With PBE+U, we obtain for TlSbVO₄ in P4₃22, #95 a theoretical band gap on the k-point mesh, which may exceed the true gap (0 if below 0.1 eV) of 0.00 eV.

Calculations on MgPbZnS3 in Imm2 with MACE-MPA-0+D3(BJ) (machine-learned potential) (remark: without LO-TO splitting) yield a highest optical phonon frequency at Γ of 279 1/cm.

Calculations on Sr3Co2O5Cl2 in I4/mmm (+1% biaxial strain in the (001) plane) with DFT-PBEsol yield a unit-cell edge length a of 3.839 Å, a length of lattice vector c of 23.81 Å, a density ρ of 5.031 g/cm³, a mean NN distance of 2.237 Å, a shortest center-to-vertex distance in the Co coordination polyhedron of 1.814 Å and a maximum distance from Co to its first-shell neighbors of 1.934 Å. Experimentally, unstrained Sr3Co2O5Cl2 (I4/mmm) has a = 3.914, c = 24.01 Å (diffraction).

With PBE+D3(BJ), we obtain for ordered AlTe₀.₂₅Se₀.₅S₀.₂₅ in P3m1, #156 a density ρ of 3.525 g/cm³, a mean NN distance of 2.472 Å, a unit-cell edge length a of 3.771 Å, a length of lattice vector c of 16.28 Å and an average distance from the Al site to its 4 nearest neighbors of 2.498 Å.

With DFT-PBEsol, we obtain for W3Mo2 in C2/m a shortest center-to-vertex distance in the Mo coordination polyhedron of 2.722 Å and a maximum distance from Mo to its first-shell neighbors of 2.725 Å.

Calculations on EuIr₁₂B₆ in R-3m, #166 with PBE+U yield a V/N of 13 Å³/atom.

With PET-OMAD-S (machine-learned potential), we obtain for Ga₇P₄As₃ in R3m, #160 an E_f of -0.4 eV atom⁻¹.

With DFT-PBEsol, we obtain for ZrTiCN in P4/mmm, #123 a stiffness matrix element C13 of 112.1 GPa, a stiffness matrix element C33 of 509.7 GPa, a stiffness matrix element C44 of 161.0 GPa, a Poisson's ratio (Voigt–Reuss–Hill average) of 0.215, a longitudinal sound speed in the polycrystalline material of 9.048 km s⁻¹ and an isotropic aggregate V_S of 5.452 km s⁻¹. Measurements on ZrTiCN (alloy, Fm-3m) find a Poisson's ratio of 0.21 (sound velocity).

Calculations on Li8SiGeO8 in Amm2 with DFT-PBE yield a theoretical minimum direct band gap of 4.473 eV.

Calculations on CoFe₂Ni in P4mm, #99 with PET-OMat-S (machine-learned potential) yield a V/N of 11 Å³/atom.

With DFT-PBEsol, we obtain for GaAl₂B₂As₅ in Imm2, #44 (uniaxial ε_[100] = -3%, ε_⊥ = 0) (remark: doubtful: the gap is so narrow that the bands may be crossed or inverted) a theoretical minimum direct band gap of 0.112 eV.

Calculations on HfWN₂ in P-6, #174 with DFT-PBEsol yield a mean density of states in a window of roughly ±0.4 eV centred on E_F of 0.134 states/eV per atom.

Calculations on MnP-type FeP in Pnma (+2.25% shear strain between [010] and [001]) with DFT-PBEsol yield a mean NN distance of 2.215 Å, a shortest center-to-vertex distance in the Fe coordination polyhedron of 2.215 Å and a maximum distance from Fe to its first-shell neighbors of 2.323 Å.

With PBE+U, we obtain for Mn₃CoAg₃O₈ in P-1, #2 a V/N of 13 Å³/atom.

Calculations on SrC₂N₂S₂ in C2/c, #15 with HSE06@PBE yield a theoretical energy band gap of 5.0 eV.

With GLLB-SC, we obtain for YScO₃ in P6₃/mmc, #194 (+0.8% uniaxial deformation along [1-100]) (remark: doubtful) a hole eff. mass (directional harmonic avg.) of 1.657 m₀.